TaAlB4 (Pmmm); PBE; average volume per atom 9 Å³ per atom
Li2MgGa (P63/mmc); PBE; average volume per atom 19 Å³ per atom
yttrium orthoaluminate (I4/mcm), at p = 2 GPa; WC; average volume per atom 10 Å³ per atom; vs measured: YAlO3 (P63/mmc) at ambient pressure: volume 12.34 Å³/atom (diffraction)
vanadium(V) oxide, 2D sheet, uniaxial ε = +3% along the shortest lattice translation; PBE; IP 8.7 eV
polar orthorhombic zirconium dioxide, under biaxial strain of +1% in the (001) plane; PET-MAD-S 1.6 (machine-learned potential); strain energy per atom 3.047 meV atom⁻¹; mean in-plane stress σ∥ (positive = tensile) 4.168 GPa
La11Co4Ge6 (C2/m); PBE; average volume per atom 26 Å³ per atom
InMnZrF7 (Cmcm); PBE+U; lattice parameter a 6.775 Å; lattice constant b 11.14 Å; lattice parameter c 8.375 Å
anatase titanium dioxide, ε_[001] = +1.2%, uniaxial; Buckingham (force field); lowest zone-centre optic mode frequency (negative when imaginary) 223.3 cm^-1
LiCdCoF6 (P-31c), ferromagnetic (0001) planes stacked antiferromagnetically; PBE; average volume per atom 12 Å³ per atom
layered perovskite Sr2MoO4; SevenNet-l3i5 (machine-learned potential); average volume per atom 15 Å³ per atom
Zr6AlSiC4 (P-6m2); LDA (remark: doubtful: it includes the strain energy of another functional's geometry); E_f -0.9 eV per atom
AuAg2Cd (Fm-3m); PBEsol; lowest zone-centre optic mode frequency (negative when imaginary) 100.1 cm^-1
ordered GeSe0.5Te0.5 (R-3m); PBE; polycrystalline shear modulus in the Voigt-Reuss-Hill approximation 42.79 GPa; polycrystalline Young's modulus (Hill) 101.4 GPa; C11 107.7 GPa; C12 20.13 GPa; C13 34.02 GPa
ScNbH2 (Pmmm), ε_[100] = +1.6%, uniaxial; PBEsol (remark: without LO-TO splitting); maximum zone-center phonon frequency (no LO-TO splitting) 1438 cm^-1
SnPbBr4 (P2/m), +1.8% shear strain between [010] and [001]; rVV10; electron effective mass m* 0.37 m0
Pt2Sn (P6_3/mmc), at p = 10 GPa; PBEsol; lattice parameter a 4.479 Å; lattice parameter c 5.559 Å; density 17.50 g/cm^3; average distance from each atom to its closest neighbor 2.650 Å; d_avg (Pt site to first-shell neighbours) 2.869 Å